Simulation summary

## Ba1 Hg2 Sb2 [P-3m1, #164]
r²SCAN results
formation energy from the elements: -0.5 eV per atom

## Ga1 Ni2 Sc1 [P6_3/mmc, #194]
GGA-PBE results
formation energy from the elements: -0.6 eV per atom

## Co1 La1 O3 [Pbam, #55]
r2SCAN+U results
formation energy from the elements: -2.5 eV per atom
measured: Co1 La1 O3 (R-3c): formation enthalpy = -1232 kJ/mol (powder, 298.15 K, acid solution calorimetry)

## Al1 B6 Ga5 O18 [P-3, #147]
r²SCAN results
formation energy from the elements: -2.4 eV per atom